{"compound": "In2CS", "space_group": "R3m", "system": "(11-20) surface, 9.6 Å film", "method": "GGA-PBE", "average distance from each atom to its closest neighbor [Å]": 2.271, "film thickness measured between the outermost atomic centers [Å]": 8.091, "minimum interatomic distance [Å]": 2.125}
{"compound": "Sb₂AsPO₁₀", "space_group": "C2, #5", "system": "Bi-on-Sb substitution (Bi_Sb), 1/4 substitution", "method": "GGA-PBEsol", "theoretical largest energy gap near the Fermi level [eV]": 1.472, "theoretical occupied-unoccupied gap [eV]": 1.472}
{"compound": "GaInNSb", "space_group": "R3m, #160", "system": "neutral native Ga interstitial (Gaᵢ), supercell of 28 atoms", "method": "GGA-PBEsol", "electronic DOS in a window of about ±0.4 eV centered on the Fermi energy [states/eV per atom]": 0.284}
{"compound": "ordered Ge₀.₅Si₀.₅O₂", "space_group": "P2₁/c, #14", "system": "(0 1 0) face, film 8.7 angstroms in thickness", "method": "GGA-PBE", "average distance from each atom to its closest neighbor [Å]": 1.776, "film thickness measured between the outermost atomic centers [Å]": 8.453, "minimum interatomic distance [Å]": 1.715}
{"compound": "wurtzite AgBr", "space_group": "P63mc", "system": "(11-20) surface, 17.4 Å film", "method": "r²SCAN", "ionisation energy [eV]": 6.4, "experiment": "AgBr (Fm-3m): ionisation energy = 6 eV (photoemission threshold)"}
{"compound": "Os₂ThSi₂", "space_group": "I4/mmm, #139", "system": "Ru-on-Os substitution (Ru_Os), 1/10 substitution", "method": "GGA-PBEsol", "electronic DOS in a window of about ±0.4 eV centered on the Fermi energy [states/eV per atom]": 0.492}
{"compound": "Ni₇Co₂Mn₃", "space_group": "P2/m, #10", "system": "neutral vacancy on the Ni sublattice (V_Ni) (site 4 of 5), 24-atom cell, μi = μi(pure element)", "method": "SevenNet-0 (machine-learned potential)", "defect formation enthalpy ΔHf [eV]": 1.1}
{"compound": "Al₂La₂I", "space_group": "P6₃/mmc, #194", "system": "neutral vacancy on the La sublattice (V_La), supercell of 30 atoms", "method": "PW91", "electronic DOS in a window of about ±0.4 eV centered on the Fermi energy [states/eV per atom]": 0.568}
{"compound": "NiCo₂Si₆", "space_group": "I4/mmm, #139", "system": "(1 0 1) face, film 14.8 angstroms in thickness", "method": "GGA-PBE", "work function Φ [eV]": 4.9}
{"compound": "AlGa₂PAs₂", "space_group": "Imm2, #44", "method": "PET-OMAD-S (machine-learned potential)", "remark": "without LO-TO splitting", "highest Γ-point phonon frequency [cm⁻¹]": 412}
{"compound": "HfO2", "space_group": "P42/nmc", "system": "(101) surface, 11.9 Å film", "method": "HSE06@PBE", "theoretical bandgap [eV]": 6.0, "experiment": "bulk HfO2 (phase not stated): band gap = 5.55 eV"}
{"compound": "Nb₂CSn MAX phase", "system": "Cl-on-C substitution (Cl_C), 1/8 substitution", "method": "GGA-PBEsol", "substitution energy [eV]": 3.1}
{"compound": "Ti2AlC MAX phase", "space_group": "P63/mmc", "system": "neutral C vacancy, 32-atom cell", "method": "AM05", "electronic DOS in a window of about ±0.4 eV centered on the Fermi energy [states/eV per atom]": 0.509}
{"compound": "ZrSiC₂", "space_group": "P3m1, #156", "system": "(112̄0) face, film 8.2 angstroms in thickness", "method": "rev-vdW-DF2", "remark": "doubtful: the cells may differ in a second way, such as a distortion that only some of them made, so their differences needn't come from the stated change", "ionisation energy [eV]": 3.8}
{"compound": "zinc-blende GaP", "space_group": "F-43m", "method": "GFN1-xTB (tight binding)", "Hill shear modulus [GPa]": 37.06, "VRH-averaged elastic modulus E [GPa]": 94.37, "elastic modulus C11 [GPa]": 104.4, "elastic modulus C12 [GPa]": 51.82, "elastic modulus C44 [GPa]": 46.64, "Poisson's ratio νH in the Hill approximation": 0.273, "experiment": "shear modulus = 55.3 GPa (isotropic average of measured elastic constants), Young's modulus = 140 GPa, C11 = 141.2 GPa (cubic ZnS structure), C12 = 62.53 GPa (zincblende, single crystal, 300 K, n-type, 1-8e16 cm-3), C44 = 70.47 GPa (zincblende, single crystal, 300 K, n-type, 1-8e16 cm-3), Poisson's ratio = 0.307 (zincblende)"}
{"compound": "Cd3Hg3SeS2Te3", "space_group": "Cm", "method": "r2SCAN+D4", "average volume per atom [A^3/atom]": 31}
{"compound": "ordered Al₀.₅In₀.₅", "space_group": "P4/mmm, #123", "system": "(1 0 1) face, film 10.3 angstroms in thickness", "method": "GGA-PBE", "work function Φ [eV]": 3.9}
{"compound": "Al₂MgO₄ spinel", "space_group": "Fd3̄m, #227", "system": "neutral vacancy on the Al sublattice (V_Al), supercell of 28 atoms", "method": "GGA-PBE", "total magnetic moment per cell [μ_B]": 3, "max. atomic spin moment ms [μ_B]": 0.382}
{"compound": "Heusler MnCo₂Si", "system": "(1 1 0) face, film 7.8 angstroms in thickness", "method": "DFT-LDA", "work function Φ [eV]": 5.1}
{"compound": "AlGa₂P₂As", "space_group": "I4̄m2, #119", "system": "(1 0 0) face, film 5.9 angstroms in thickness", "method": "HSE06@PBE", "theoretical Eg (direct) [eV]": 1.375}
{"compound": "Sn4S3Se5", "space_group": "Pm", "system": "sheet, 2 layers", "method": "HSE03", "remark": "doubtful", "ionisation energy [eV]": 6.4}
{"compound": "2H-TaS₂", "system": "ultrathin sheet, N = 2 layers", "method": "WC", "electronic DOS in a window of about ±0.2 eV centered on the Fermi energy [states/eV per atom]": 0.747}
{"compound": "Janus SnSSe", "space_group": "P3m1", "system": "sheet, 1 layer", "method": "PBEsol+D3(BJ)", "remark": "doubtful", "conduction band minimum below the vacuum level [eV]": 5.3}
{"compound": "α-PtO₂", "space_group": "P3̄m1, #164", "system": "ultrathin sheet, N = 4 layers", "method": "r²SCAN", "mh* (harmonic average over directions) [mₑ]": 1.989}